First-principles data

PBE gives ordered Mg0.5Zn0.5O (R-3m) (remark: without LO-TO splitting) a highest optical phonon frequency at Γ of 522 cm^-1. PET-OMAD-S (machine-learned potential) gives TiNbGe2Si2 (C2) (remark: without LO-TO splitting) a highest optical phonon frequency at Γ of 363 cm^-1. GFN1-xTB (tight binding) predicts that 2H-WSe2 (P63/mmc) (remark: without LO-TO splitting) has a highest optical phonon frequency at Γ of 311 cm^-1. Experimentally, it has a highest zone-centre phonon of 310 cm⁻¹ (resonant Raman scattering). PBE predicts that MoReS6 (P4/m) (remark: without LO-TO splitting) has a highest optical phonon frequency at Γ of 451 cm^-1. SevenNet-l3i5 (machine-learned potential) predicts that WMoRuB2 (Cmmm) (remark: without LO-TO splitting) has a highest optical phonon frequency at Γ of 657 cm^-1. PET-OMAD-S (machine-learned potential) gives ordered CdS0.5Te0.5 (P3m1) (+1.5% biaxial strain parallel to (0001), zero out-of-plane strain) (remark: without LO-TO splitting) a highest optical phonon frequency at Γ of 246 cm^-1. LDA gives WC-type MoN ((0001)-plane biaxial strain: +0.8%) (remark: without LO-TO splitting) a highest optical phonon frequency at Γ of 523 cm^-1. PBE predicts that hexagonal diamond Si (P63/mmc) (-1.2% uniaxial strain along [1-100]) (remark: without LO-TO splitting) has a highest optical phonon frequency at Γ of 504 cm^-1. Experiment gives unstrained Si (4-layer polytype, P63/mmc) a highest zone-centre phonon of 516 cm⁻¹ (powder, Raman at room temperature). PBEsol gives TlSe-type TlInSe2 (remark: without LO-TO splitting) a highest optical phonon frequency at Γ of 229 cm^-1. PET-OMAD-S (machine-learned potential) predicts that CGeSi14 (P-42m) (remark: without LO-TO splitting) has a highest optical phonon frequency at Γ of 618 cm^-1. PET-OMAD-S+D3(BJ) (machine-learned potential) gives ordered Hf0.5Zr0.5Se2 (P-3m1) ((0001)-plane biaxial strain: -1%) (remark: without LO-TO splitting) a highest optical phonon frequency at Γ of 276 cm^-1. PBEsol predicts that CoV2 (Fm-3m) (remark: without LO-TO splitting) has a highest optical phonon frequency at Γ of 250 cm^-1. vdW-DF-cx gives antifluorite K2Se (remark: without LO-TO splitting) a highest optical phonon frequency at Γ of 123 cm^-1. r²SCAN predicts that InBi (P6_3mc) (remark: without LO-TO splitting) has a highest optical phonon frequency at Γ of 147 cm^-1. PBEsol predicts that MgZnSe2 (R3m) (at 4.5 GPa) (remark: without LO-TO splitting) has a highest optical phonon frequency at Γ of 328 cm^-1. PBE gives Sn3SSe2 (P-3m1) (remark: without LO-TO splitting) a highest optical phonon frequency at Γ of 193 cm^-1. PET-OMAD-S (machine-learned potential) predicts that LuMgAlC2 (P-4m2) (remark: without LO-TO splitting) has a highest optical phonon frequency at Γ of 643 cm^-1. PBEsol gives InGa2P3 (Imm2) (external pressure of 8 GPa) (remark: without LO-TO splitting) a highest optical phonon frequency at Γ of 419 cm^-1. r²SCAN predicts that HfSc3N4 (Pm-3m) (remark: without LO-TO splitting) has a highest optical phonon frequency at Γ of 549 cm^-1. rigid-ion Morse (force field) gives ordered Sn0.25Si0.75O2 (P3) (remark: without LO-TO splitting) a highest optical phonon frequency at Γ of 1082 cm^-1. r²SCAN predicts that TiO2 (P4_2/nmc) (remark: without LO-TO splitting) has a highest optical phonon frequency at Γ of 671 cm^-1. As measured, TiO2 (rutile, P42/mnm) has a highest zone-centre phonon of 826 cm⁻¹ (single crystal, B2g mode). LDA gives zinc-blende ZnS (remark: without LO-TO splitting) a highest optical phonon frequency at Γ of 295 cm^-1. Experimentally, ZnS (F-43m) has a highest zone-centre phonon of 277 cm⁻¹ (Raman scattering at room temperature). PBEsol gives sellaite (MgF2) ((001)-plane biaxial strain: -2.4%) (remark: without LO-TO splitting) a highest optical phonon frequency at Γ of 540 cm^-1. As measured, unstrained MgF2 (rutile, P42/mnm) has a highest zone-centre phonon of 511.2 cm⁻¹ (single crystal, 300 K, Raman spectroscopy). optB88-vdW predicts that CdI2-type PtSe2 ((0001)-plane biaxial strain: -3%) (remark: doubtful: it relaxed to a cell whose proportions differ from the given one's by over 8%; without LO-TO splitting) has a highest optical phonon frequency at Γ of 223 cm^-1.